Computed values

At the PBE level, HfRhGe (space group P-62m) (+2% uniaxial strain along [0001]) shows a calculated electronic band gap of 0.00 eV.
According to PBEsol, tetragonal ordered Zr₀.₅Hf₀.₅O₂ (space group I4̄m2) has a Hill shear modulus of 43.66 GPa, an E_Hill of 121.7 GPa, a stiffness matrix element C11 of 356.1 GPa, a stiffness matrix element C12 of 107.6 GPa and a stiffness matrix element C13 of 145.9 GPa.
At the r2SCAN level, hexagonal TlBiS₂ (space group P6̄m2) shows a formation energy of -0.17 eV per atom.
According to MACE-MPA-0 (machine-learned potential), Ru7Ir3 (space group P3m1) has a formation energy of -0.02 eV per atom.
At the WC level, monoclinic HfGeSi₂O₈ (space group P2/m) shows an electron band mass of 0.56 m₀.
At the PET-MAD-S 1.6 (machine-learned potential) level, monoclinic ordered KSn₀.₅Ge₀.₅Br₃ (space group Pm) (remark: without LO-TO splitting) shows a highest phonon wavenumber at q = 0 (without LO–TO splitting) of 223 cm-1.
According to PBE, Zr2MoSnTe8 (space group P2/m) has a mean bond length between the Mo site and its 6 nearest neighbours of 2.780 Å.
At the PBE level, tetragonal Cr₃SnO (space group P4̄m2) shows a magnetization M of 0.00 μB/atom.
According to PBEsol, trigonal HfO₂ (space group P3₁21) (sheared by +4.5% between the [112̄0] and [11̄00] axes) has a mean nearest-neighbour distance of 1.935 Å, a minimum first-shell coordination distance d_min of O of 1.930 Å and a maximum distance from O to its first-shell neighbors of 1.943 Å.
According to WC, HfTiSi2 (space group P21/m) (+2.4% biaxial strain in the (001) plane) has an electronic density of states near the Fermi level (within about 0.2 eV) of 0.295 states/eV per atom.
According to SCAN, Li2PdGa (space group F-43m) has a calculated electronic band gap of 0.00 eV.
At the r2SCAN level, rutile FeF2 (space group P42/mnm) shows a maximum local spin moment of 3.683 Bohr magnetons. In the lab, it shows an ordered moment of 4.05 μB (for Fe, at a low temperature).